{"compound": "PdHfTi2S6", "space_group": "R-3", "system": "(0001) surface", "method": "r2SCAN", "surface energy [J/m2]": 0.33}
{"compound": "Hg3AgPd4", "space_group": "P4/mmm", "method": "r2SCAN", "volume [Å³/atom]": 17.1}
{"compound": "Pb8LiK7O12", "space_group": "P1", "method": "r2SCAN", "volume [Å³/atom]": 21.5}
{"compound": "β-ThAs2", "method": "r2SCAN", "volume [Å³/atom]": 24.2, "experiment": "volume = 23.86 Å³/atom (diffraction)"}
{"compound": "ZnCuLiSiS4", "space_group": "P-421m", "method": "r2SCAN", "magnetic moment [μB/atom]": 0.00}
{"compound": "CsAu", "space_group": "Pm-3m", "method": "r²SCAN+rVV10", "formation energy [eV/atom]": -0.32}
{"compound": "Ti3Sr4GeO12", "space_group": "P4/mmm", "method": "r2SCAN", "shear modulus [GPa]": 125, "Young's modulus [GPa]": 308}
{"compound": "NiCaGe2O6", "space_group": "C2/c", "method": "r²SCAN+U", "bulk modulus [GPa]": 114}
{"compound": "Sn6Cu5Li12Na", "space_group": "P3m1", "method": "r2SCAN", "density [g/cm³]": 4.87, "energy above competing phases [meV/atom]": 35, "cohesive energy [eV/atom]": 2.76, "states at Fermi level [per eV per atom]": 0.28}
{"compound": "YLa31CTe23(001) surface", "space_group": "P1", "method": "r²SCAN+rVV10", "surface energy [J/m2]": 0.89}
{"compound": "Ca8H16TeO15", "space_group": "Cm", "method": "HSE06", "computed least direct gap [eV]": 4.35}
{"compound": "Th2O2S", "space_group": "P-3m1", "system": "(10-12) surface", "method": "PBEsol", "surface energy [J/m2]": 1.11}